Computed values

Calculations on B-phase vanadium dioxide with PBE yield a V/N of 11 Å³/atom. Experiment gives it a volume of 11.42 Å³/atom (diffraction).